Calculated properties

TcRb₂Br₂I₄ [C2/m, no. 12], (110) surface, 12.3 Å film / HISS / theoretical band gap 0.0 eV
L12 Fe₃Ge / SOGGA / density of states within about 0.4 eV of the Fermi level 0.954 states/eV per atom / largest spin moment on one atom 2.222 μB; vs experimental value: ordered moment = 2.2 μB (for Fe, by magnetisation measurements)